Crystal & Symmetry & Case & Theory & Remark & Result & experiment \\
\hline
orthorhombic NbW2(010) surface & Fmmm, orthorhombic & d_slab = 11.4 Å & LDA & doubtful: it includes the strain energy of another functional's geometry & γ_surf 3.36 J m-2 & - \\
L12 TaIr3(111) surface & - & d_slab = 6.8 Å & MACE-MPA-0 (machine-learned potential) & - & γ_surf 2.68 J m-2 & - \\
Hf2CSn MAX phase & P63/mmc, hexagonal & gallium dopant on a tin site, site fraction 1/8 & r2SCAN & - & density of states within about 0.4 eV of the Fermi energy 0.317 states/eV per atom & - \\
alpha-GeSe & Pnma & sheet, 3 layers & LDA & - & valence band maximum below the vacuum level 4.94 eV & GeSe (orthorhombic (GeS-type, Pnma)): ionisation energy 5.47 eV (photoemission) \\
monoclinic Na2NiTiO4 & P2/m, monoclinic & - & PBE & - & a-axis lattice constant 5.235 Å; lattice constant b 3.041 Å; lattice constant c 5.677 Å & - \\
Pd & Fm-3m & (111) surface, 6.8 Å film & optB88-vdW & - & WF 5.55 eV & work function 5.55 eV ((111) face) \\
TaS2 & R-3m & sheet, 2 layers & rev-vdW-DF2 & - & WF 5.19 eV & TaS2 (P63/mmc): work function 5.6 eV \\
Mg2Sn2As3 & R3m & (11-20) surface, 8.1 Å film & PBE & - & mean nearest-neighbour distance 2.667 Å; film thickness measured between the outermost atomic centers 7.004 Å; shortest interatomic contact 2.534 Å & - \\